First-principles data

MnAl3N [P4/mmm] by DFT-PBEsol => D_calc 3.928 g cm⁻³, average distance from each atom to its closest neighbor 2.137 angstrom, a-axis lattice constant 3.896 angstrom, unit cell dimension c 4.173 angstrom, average first-shell bond length around the Al site 2.603 angstrom
Cd3Zn2Se5 [R3m], biaxially strained by +1.5% in the (11-20) plane by DFT-r2SCAN => electron effective mass 0.10 m_0
MnCoF4 [Cmm2], -0.8% uniaxial strain along [010] by DFT-PBE => a-axis lattice constant 6.826 angstrom, unit-cell parameter b 6.781 angstrom, unit cell dimension c 3.288 angstrom, D_calc 4.144 g cm⁻³, average distance from each atom to its closest neighbor 2.059 angstrom, shortest Mn–neighbor distance in the first coordination shell 2.102 angstrom
TiNb2CN2 [I4mm] by MACE-MPA-0 (machine-learned potential) => volume per atom 11 A^3/atom
In2GaN3 [P3m1] by MS2 (remark: doubtful: it includes the strain energy of another functional's geometry) => formation energy per atom -0.1 eV/atom
Pb2FeAsO6 [Fm-3m], external pressure of 5 GPa by PET-OMat-S (machine-learned potential) => volume per atom 12 A^3/atom
rutile SnO2 [P42/mnm] by r2SCAN+D3(BJ)-ATM (remark: without LO-TO splitting) => highest Γ-point phonon frequency 770 cm-1 [lab value: highest zone-centre phonon = 781 cm⁻¹ (Raman)]
MgGeO3 [C2/c] by PBE0@PBE => calculated bandgap energy 5.5 eV [lab value: MgGeO3 (Pbca): optical gap = 5.68 eV (polycrystal, 295 K, diffuse reflectance)]
MgTi4O8 [R-3m], biaxially strained by +1% in the (0001) plane by DFT (LDA) => volume per atom 11 A^3/atom
NiZnTe2 [R3m] by SevenNet-0 (machine-learned potential) => C44 6.52 GPa, Poisson's ratio (Voigt–Reuss–Hill average) 0.404, longitudinal sound speed in the polycrystalline material 2.986 km/s, polycrystalline transverse sound velocity 1.196 km/s, θ_D^el 135.8 K
ScBN2 [Cm], (001)-plane biaxial strain: +2%, cell clamped out of plane by DFT-PBE => calculated E_g^dir 1.169 eV
NiSi2 [Fm-3m] by revPBE => volume per atom 14 A^3/atom [lab value: volume = 13.17 Å³/atom (diffraction)]